DFT results

At the r2SCAN+rVV10 level, antiperovskite Ba3SnO (Pm-3m, cubic) shows a cell volume per atom of 32.1 Å3/atom. Experimentally, Ba3SnO (Pm-3m) has a volume of 32.34 Å³/atom (diffraction).

According to DD-r2SCANH with spin-orbit coupling, BaSr2Nb6F20 (C2/c, monoclinic) has a difference between the lowest direct and fundamental band gaps (E_dir − E_g) in DD-r2SCANH of 0.00 eV.

At the r2SCAN level, W5TcAs12 (P-1, triclinic) shows a shear modulus of elasticity of 89 GPa and a tensile modulus of 225 GPa.

According to r2SCAN+rVV10, Li2TaNbO4 (Pmma) has a K_0 of 175 GPa.

According to r2SCAN+rVV10, Hf2N2Te (P21/m) has a net magnetic moment μ of 0.00 Bohr magnetons per atom.

According to a hybrid's calculation of manganese's light (HSE06 ΔSCF on r2SCAN+U's structure, scaled to measurement), perovskite calcium hafnate has an emission energy E_em of Mn²⁺ of 2.02 eV.

At the HSE06 with spin-orbit coupling level, ordered CdSiSb0.5As1.5 (C2, monoclinic) shows a HSE06+SOC band gap indirectness (E_dir − E_g) of 0.00 eV.

At the r2SCAN level, CsDyTe2(10-14) (R-3m, rhombohedral) shows a surface formation energy of 0.26 J m⁻².